Na3Ce2(CO3)4F (P63/mmc): calculated and measured properties

Volume. Calculations give 11.36 Å³/atom with GGA-PBEsol, 11.82 Å³/atom with SevenNet-0 (machine-learned potential) and 11.48 Å³/atom with r2SCAN+U. Experiment gives 11.51 Å³/atom (diffraction).

Lattice constant a. Calculations give 5.059 Å with GGA-PBEsol. Measurements give 5.061 Å (diffraction).

Lattice constant c. Calculations give 22.55 Å with GGA-PBEsol. In the lab it is 22.82 Å (diffraction).